DFT results

r2SCAN gives In₂Ga₂PSb₃ (P3m1, trigonal) an elastic constant C44 of 22.12 GPa, a Poisson's ratio (Hill average) of 0.284, a Vickers hardness (empirical estimate) of 3.820 GPa, a longitudinal speed of sound in a polycrystal of 3.966 km/s, a transverse speed of sound in a polycrystal of 2.178 km/s and an elastic Debye temperature of 233.2 K. MACE-MPA-0 (machine-learned potential) gives Ga₃Al₅N₇As (R3m, rhombohedral) a shear modulus (Hill average) of 74.72 GPa, a Young's modulus (Hill average) of 192.9 GPa, an elastic constant C11 of 266.6 GPa, an elastic constant C12 of 91.27 GPa, an elastic constant C13 of 93.48 GPa and an elastic constant C33 of 296.8 GPa. PET-OMat-S (machine-learned potential) predicts that ScInGe (Cmcm, orthorhombic) has a shear modulus (Hill average) of 32.00 GPa, a Young's modulus (Hill average) of 83.23 GPa, a Poisson's ratio (Hill average) of 0.301, a longitudinal speed of sound in a polycrystal of 4.287 km/s, a transverse speed of sound in a polycrystal of 2.289 km/s and an elastic Debye temperature of 275.6 K. PBEsol predicts that Fe₃Ir (P4/mmm, tetragonal) (+3.6% biaxial strain in the (001) plane, other dimensions held) (remark: doubtful) has a mean Fermi velocity of 3.347 10⁵ m/s. WC gives CdHgSTe (P3m1, trigonal) (remark: doubtful: it includes the strain energy of another functional's geometry) an energy of formation of -0.29 eV/atom. G0W0+BSE predicts that Na₂HgSnCl₆ (R3, rhombohedral) has a binding energy of the lowest direct exciton of 0.655 eV, an energy of the lowest bright exciton of 3.248 eV and a refractive index at 589 nm with excitons of 2.116. MACE-MPA-0 (machine-learned potential) gives MoPt3S8 (C2/m) (remark: doubtful: it includes the strain energy of another functional's geometry) an energy of formation of -0.32 eV/atom. HSE06+D3 predicts that CCl₃F₃Ge (C2/m, monoclinic) (+1% uniaxial strain along [100]) has a volume of 23.0 Å³/atom. rev-vdW-DF2 predicts that C2Cl6Zn (P21/c) (at 2 GPa) has a theoretical band gap of 3.27 eV. HSE06+D3(BJ) gives C₁₈H₁₆S₂ (P2₁/c, monoclinic) (remark: doubtful) a hole mass (harmonic mean over directions) of 2.672 m_e. PBEsol gives Sc₃In₂N₅ (Immm, orthorhombic) (+3% biaxial strain in the (100) plane) a lowest optical phonon at the zone centre (negative if imaginary) of 100.8 cm⁻¹. PBEsol gives Tl₂MoBr₅I (I4mm, tetragonal) an energy of formation of -0.76 eV/atom. PBEsol predicts that SnV2Te4 (C2/m) has a volume of 24.5 Å³/atom. EV93 predicts that CBrN (Imm2, orthorhombic) has a mean electronic relative permittivity of 2.347 and a long-wavelength refractive index (mean over directions) of 1.532. r2SCAN gives BaYSe2F (P4/mmm) a hole mass (harmonic mean over directions) of 0.473 m_e, a shear modulus (Hill average) of 33.76 GPa, a Young's modulus (Hill average) of 85.27 GPa, an elastic constant C11 of 125.7 GPa and an elastic constant C12 of 31.38 GPa. r2SCAN predicts that MgScAlTe4 (I-4) (-0.5% uniaxial strain along [110]) has a volume of 34.8 Å³/atom. r²SCAN+D3(BJ) predicts that CdBi₂S₄ (R3̄m, rhombohedral) has a density of 6.432 g/cm³, a mean distance to the nearest neighbour of 2.719 Å, a lattice constant a of 3.982 Å, a lattice constant c of 37.15 Å and a mean distance from the Cd site to its 6 nearest neighbours of 2.731 Å. DSH gives Sc₂VAsO₈ (I4̄, tetragonal) (+2% uniaxial strain along [001]) a theoretical smallest direct gap of 5.497 eV. r2SCAN gives TaV₂Ni₆Mg₃ (Cmmm, orthorhombic) a bulk modulus of 135 GPa. HSE06+D3(BJ) gives C₅H₅Cl₃Ti (P2₁/m, monoclinic) (at 1.5 GPa) a volume of 12.7 Å³/atom. When C5H5Cl3Ti (P21/m) at ambient pressure is measured, the volume is 14.71 Å³/atom (296 K, diffraction). r2SCAN predicts that In₅AlP₅Sb (Pmm2, orthorhombic) (+2% uniaxial strain along [100], other dimensions held) has an energy relative to the unstrained cell of 3.760 meV/atom and a uniaxial stress, positive in tension of 2.295 GPa. PET-OMAD-S (machine-learned potential) predicts that In5Al3N4Sb4 (R3m) has a lowest optical phonon at the zone centre (negative if imaginary) of -25.36 cm⁻¹. PBEsol gives YZrFeGe2 (C2/m) (remark: without LO-TO splitting) a top optical phonon of 323 cm-1. GW (G0W0@PBE) predicts that Ba₃Sc₂Bi₄ (C2/m, monoclinic) (+1.5% biaxial strain in the (100) plane) has a theoretical smallest direct gap of 1.103 eV. PET-MAD-S 1.6 (machine-learned potential) predicts that ScAlN₂ (Pca2₁, orthorhombic) has a volume of 11.9 Å³/atom. HSE12s gives EuPtAl2 (R3m) a net moment of 1.92 μB/atom. HSE06 gives Au₇In₂Ga₂ (C2/m, monoclinic) a density of states within about 0.4 eV of the Fermi level of 0.242 states/eV per atom. r2SCAN predicts that Au₄InGaAl₂S₈ (Amm2, orthorhombic) has an energy of formation of -0.55 eV/atom. MACE-MPA-0 (machine-learned potential) predicts that fluorite-type lanthanum dihydride (Fm3̄m, cubic) has a shear modulus (Hill average) of 39.43 GPa, a Young's modulus (Hill average) of 100.3 GPa, an elastic constant C11 of 109.0 GPa, an elastic constant C12 of 55.81 GPa, an elastic constant C44 of 51.33 GPa and a Poisson's ratio (Hill average) of 0.273. r²SCAN+rVV10 predicts that WMoSeTe₃ (P3m1, trigonal) has a theoretical smallest direct gap of 0.414 eV. r2SCAN gives TiWPt₂Al₄ (Pmm2, orthorhombic) (-2% biaxial strain in the (001) plane) a volume of 14.8 Å³/atom. PBEsol predicts that Ti₃Fe₄Ga (P4/mmm, tetragonal) has a volume of 12.1 Å³/atom.